Simulation summary

When neutral antisite P on the As sublattice (site 4 of 5) in In3Al4P2As5 in Cm, monoclinic (42-atom host supercell) is calculated with HSE12, the calculated widest gap near the Fermi level is 2.323 eV and the calculated gap between filled and empty levels is 2.323 eV. We ran HSE06 hybrid DFT on Al3NP2 in Imm2 and found that its calculated widest gap near the Fermi level is 1.017 eV and its calculated gap between filled and empty levels is 1.017 eV. We ran DD-PBE0 on wurtzite-kesterite Ag2ZnSiS4 and found that its calculated widest gap near the Fermi level is 3.040 eV and its calculated gap between filled and empty levels is 3.040 eV. In the lab, Ag2ZnSiS4 (Pc) shows a band gap of 3.28 eV (monoclinic, direct). We ran CAM-B3LYP on neutral H in an interstitial position in BeZnTe2 in P-4m2, tetragonal (32-atom host supercell) and found that its calculated widest gap near the Fermi level is 3.823 eV, its calculated gap between filled and empty levels is 3.823 eV, its net spin moment of the cell is 1 μB and its largest spin moment on one atom is 0.170 μB. When NaAg3S2 in Fd-3m is calculated with BLYP, the calculated widest gap near the Fermi level is 0.956 eV and the calculated gap between filled and empty levels is 0.956 eV. We ran HSE06 hybrid DFT on a neutral Al vacancy (site 1 of 2) in Ga3Al4N7 in C2/m, monoclinic (42-atom host supercell) and found that its calculated widest gap near the Fermi level is 2.954 eV, its calculated gap between filled and empty levels is 0.000 eV, its net spin moment of the cell is 3 μB and its largest spin moment on one atom is 0.294 μB. When Li2BaMnV2O8 in P-3 is calculated with r2SCAN meta-GGA, the calculated widest gap near the Fermi level is 1.900 eV and the calculated gap between filled and empty levels is 1.900 eV. When SrPdPt2O6 in Cmmm, orthorhombic is calculated with LC-ωPBE, the calculated widest gap near the Fermi level is 7.133 eV and the calculated gap between filled and empty levels is 7.133 eV. We ran WC on Al2NP in Pmc21, orthorhombic and found that its calculated widest gap near the Fermi level is 0.527 eV and its calculated gap between filled and empty levels is 0.527 eV. We ran SCAN on substitutional Se on the O site (site 7 of 8) in SrTa2V2O11 in Cm, monoclinic (1 of 22 replaced) and found that its calculated widest gap near the Fermi level is 2.082 eV and its calculated gap between filled and empty levels is 2.082 eV. We ran HSE06 hybrid DFT on Te substituting for Sb (site 3 of 3) in Ga3PSb2 in Pmm2 (1 in 8) and found that its calculated widest gap near the Fermi level is 0.477 eV and its calculated gap between filled and empty levels is 0.000 eV. We ran r2SCAN0 on ordered GaTe0.5Se0.375S0.125 in P1, triclinic and found that its calculated widest gap near the Fermi level is 1.588 eV and its calculated gap between filled and empty levels is 1.588 eV. When substitutional Nb on the vanadium site in kagome-staircase Ni3V2O8 (1 of 4 replaced) is calculated with r2SCAN+rVV10, the calculated widest gap near the Fermi level is 1.732 eV and the calculated gap between filled and empty levels is 1.732 eV. In experiments on undoped Ni3V2O8 (Kagome staircase, Cmce), the band gap is 2.29 eV (single crystal, 300 K, optical absorption). When a neutral Te vacancy in CuHg2GaTe4 in I-4, tetragonal (32-atom host supercell) is calculated with HSE12, the calculated widest gap near the Fermi level is 1.301 eV and the calculated gap between filled and empty levels is 1.301 eV. We ran DFT-LDA on Zn2SeMoO7 in P21, monoclinic and found that its calculated widest gap near the Fermi level is 3.824 eV and its calculated gap between filled and empty levels is 3.824 eV. We ran LC-ωPBE on Cs6Na3Ir3OCl17 in P1, triclinic and found that its calculated widest gap near the Fermi level is 8.062 eV, its calculated gap between filled and empty levels is 8.062 eV and its largest spin moment on one atom is 0.576 μB. We ran HSE06 hybrid DFT on substitutional S on the Br site (site 2 of 3) in CuFeBr3I in P1, triclinic (1 of 12 replaced) (remark: doubtful) and found that its calculated widest gap near the Fermi level is 1.294 eV. We ran HSE06 hybrid DFT on Ag2GeS3 in Cmc21, orthorhombic and found that its calculated widest gap near the Fermi level is 1.703 eV and its calculated gap between filled and empty levels is 1.703 eV. As measured, it has a band gap of 1.98 eV (optical absorption edge). When In5GaP2As4 in P3m1, trigonal is calculated with HSE12s, the calculated widest gap near the Fermi level is 0.479 eV and the calculated gap between filled and empty levels is 0.479 eV. We ran EV93 on a neutral Se-on-S antisite (site 1 of 2) in Zn7S4Se3 in R3 (28-atom cell) and found that its calculated widest gap near the Fermi level is 2.321 eV and its calculated gap between filled and empty levels is 2.321 eV. When Cd3Zn3S4Se2 in P-4m2 is calculated with DD-r2SCANH, the calculated widest gap near the Fermi level is 2.638 eV and the calculated gap between filled and empty levels is 2.638 eV. When substitutional In on the Mg site in MgAuF5 in P-1, triclinic (1 of 4 replaced) is calculated with r2SCAN meta-GGA (remark: doubtful), the calculated widest gap near the Fermi level is 1.742 eV. When substitutional As on the O site (2-fold site) in shcherbinaite (V2O5) (1 of 20 replaced) is calculated with DD-PBE0 (remark: doubtful), the calculated widest gap near the Fermi level is 0.927 eV. Experimentally, undoped V2O5 (Pmmn) has a band gap of 2.3 eV. We ran HSE06 hybrid DFT on Pb2CdSe2Te in P-3m1, trigonal and found that its calculated widest gap near the Fermi level is 0.949 eV and its calculated gap between filled and empty levels is 0.949 eV. When Ca3MnNiO6 in R-3c is calculated with HSE06 hybrid DFT (remark: not the ground state), the calculated widest gap near the Fermi level is 4.134 eV, the calculated gap between filled and empty levels is 4.134 eV and the largest spin moment on one atom is 2.717 μB. As measured, it has an ordered moment of 2.2 μB (for Mn, neutron powder diffraction). We ran r2SCAN meta-GGA on CaPtF6 in R-3, rhombohedral and found that its calculated widest gap near the Fermi level is 3.250 eV and its calculated gap between filled and empty levels is 3.250 eV. When a neutral Br vacancy in CsBeBr3 in R3m, rhombohedral (35-atom host supercell) is calculated with HSE06 hybrid DFT, the calculated widest gap near the Fermi level is 2.651 eV, the calculated gap between filled and empty levels is 2.341 eV, the net spin moment of the cell is 1 μB and the largest spin moment on one atom is 0.166 μB. When ordered GeSe0.5Te0.5 in R3m, rhombohedral is calculated with r2SCAN meta-GGA, the calculated widest gap near the Fermi level is 0.610 eV and the calculated gap between filled and empty levels is 0.610 eV. We ran SCAN+rVV10 on a neutral Al vacancy (4-fold site) in NiAl2O4 in Imma, orthorhombic (28-atom host supercell) and found that its calculated widest gap near the Fermi level is 1.009 eV and its calculated gap between filled and empty levels is 0.000 eV. When undoped NiAl2O4 (spinel, Fd-3m) is measured, the optical gap is 3.34 eV (ceramic, 298 K, UV-Vis absorption). When substitutional Cu on the Ge site in double perovskite MgLa2GeO6 (1 of 4 replaced) is calculated with PBEsol+U, the calculated widest gap near the Fermi level is 2.822 eV and the calculated gap between filled and empty levels is 0.000 eV. We ran HSE06 hybrid DFT on Mg5CrSi6O18 in Imm2, orthorhombic (two dopants in close proximity) and found that its calculated widest gap near the Fermi level is 3.728 eV, its calculated gap between filled and empty levels is 3.728 eV, its net spin moment of the cell is 8 μB, its largest spin moment on one atom is 3.325 μB and its interaction energy of the pair (negative for attraction) is 0.014 eV. We ran HSE06 hybrid DFT on substitutional Ir on the Si site in beta-cristobalite SiO2 in I-42d, tetragonal (x_Ir = 6.25%) and found that its calculated widest gap near the Fermi level is 2.838 eV, its calculated gap between filled and empty levels is 2.838 eV, its net spin moment of the cell is 3 μB and its largest spin moment on one atom is 1.502 μB. In the lab, undoped SiO2 (amorphous, fused silica) shows a band gap of 9.0 eV (298 K).